Calculated properties

Within PET-OMat-S (machine-learned potential), Al2PdPtLa (P4/nmm, no. 129) is found to have a volume of 19.8 Å³/atom.
SnGeSeTe (R-3m) (R-3m order with 38% unlike pairs) was studied in PET-MAD-S 1.6 (machine-learned potential), where its largest normal-mode wavenumber at the simulation cell's Brillouin-zone center equals 178.2 1/cm and its total energy with respect to the R-3m configuration with 25% unlike-atom pairs equals -0.289 meV per atom.
Ca3LaRh4Sn8 (Cm) (at 3 GPa) was studied in PET-MAD-S 1.6 (machine-learned potential), where its volume equals 21.6 Å³/atom.
Pt3O8 (R-3, no. 148) (+2% equibiaxial strain in (0001), other strain components zero) was studied in revTPSS, where its calculated energy band gap equals 0.00 eV.
C18H12Br4 (P-1) (+2.4% biaxial strain in the (001) plane, other dimensions held) was studied in rVV10, where its strain energy equals 0.994 meV per atom and its mean biaxial stress (tension positive) equals 0.493 GPa.
Within HSE06, Cu7Co2 (P-31m, no. 162) is found to have a calculated energy band gap of 0.00 eV.
Within PBEsol, Pt2Nb (Immm, no. 71) is found to have a DOS near EF (about ±0.2 eV) of 0.531 states/eV per atom, an avg. Fermi velocity vF of 6.276 10⁵ m/s, a GH of 123.8 GPa, a polycrystalline Young's modulus (Hill) of 322.7 GPa, a ν (Hill average) of 0.303 and a polycrystalline longitudinal sound velocity of 5.047 km/s.
GaZnCo2 (I4/mmm, no. 139) was studied in r2SCAN, where its calculated energy band gap equals 0.00 eV.
Mo6W (C2/m, no. 12) ((001) biaxial strain, ε = +0.8%) was studied in PBEsol, where its volume equals 15.5 Å³/atom.
Sn2Ba3GeF18 (R32, no. 155) was studied in r2SCAN, where its strong-absorption edge at α = 10 × 10⁴ cm⁻¹ equals 7.315 eV, its reflectance at 589 nm equals 3.329 %, its 589 nm refractive index equals 1.446, its Im(ñ) at 589 nm equals 0.000, its 193 nm refractive index equals 1.599 and its Im(ñ) at 193 nm equals 0.000.
Ag2LaRh (Cmcm) was studied in PBEsol+DMFT, where its maximum PM-phase persistent d-shell moment equals 0.055 Bohr magnetons, its largest equal-time local magnetic moment of any d shell equals 1.133 Bohr magnetons and its QP mass enhancement equals 1.060.
BaSrCu3O5 (Pm) was studied in r2SCAN-L, where its DOS near EF (about ±0.4 eV) equals 0.269 states/eV per atom.
Measurements on ZrSiO4 (I41/a) find a volume of 9.81 Å³/atom (diffraction). Within r2SCAN, reidite (zirconium silicate) (I4_1/a, no. 88) is found to have a volume of 9.9 Å³/atom.
B4N2PAs (Cm, no. 8) was studied in HSE06 (remark: doubtful: it includes the strain energy of another functional's geometry), where its heat of formation equals -0.08 eV atom⁻¹.
Within RPA@r2SCAN, sodium tetrafluoroaurate (P4/mmm, no. 123) is found to have a heat of formation of -1.26 eV atom⁻¹.
Within HSE12s, PtSn2HfS8 (C2/m, no. 12) is found to have a calculated energy band gap of 1.60 eV.
AlRh3La2 (R-3m, no. 166) was studied in WC, where its heat of formation equals -0.84 eV atom⁻¹.
Ga3Y2 (Cmcm, no. 63) was studied in HSE06, where its calculated energy band gap equals 0.00 eV.
PtTaSi (Pnma, no. 62) ((001) biaxial strain, ε = -0.75%) was studied in r2SCAN, where its longest Pt bond length in the first coordination shell equals 2.469 Å and its (001) out-of-plane strain equals 0.795 %.
Within r2SCAN, Rh3IrMo8Nb4 (Cm, no. 8) ((001) biaxial strain, ε = +1.5%) is found to have a cell length a of 10.20 Å, a lattice parameter b of 10.17 Å, a unit-cell edge length c of 7.091 Å, a density ρ of 10.54 g/cc, an average nearest-neighbour interatomic distance of 2.584 Å and a minimum distance from Mo to its nearest neighbors of 2.490 Å.
RhMoTi2 (P4/mmm, no. 123) (P4/mmm chemical order, 33% hetero-pairs) was studied in PBEsol, where its volume equals 14.8 Å³/atom.
Within PBEsol, CsScSe2O8 (P-3m1, no. 164) is found to have a lowest ω_opt(Γ) (< 0 if imaginary) of -92.29 1/cm, a strong-absorption edge at α = 10 × 10⁴ cm⁻¹ of 4.448 eV, a reflectance at 589 nm of 8.544 %, a 589 nm refractive index of 1.826, an Im(ñ) at 589 nm of 0.000 and a 193 nm refractive index of 1.839.
Y4SiO8 (C2/m) (at 6 GPa) was studied in r2SCAN, where its electron effective mass m* equals 0.60 mₑ.
Within MACE-MPA-0 (machine-learned potential), Ni7Pd2Fe2Mn (Pmm2, no. 25) (remark: without LO-TO splitting) is found to have a highest phonon wavenumber at q = 0 (without LO–TO splitting) of 251 1/cm.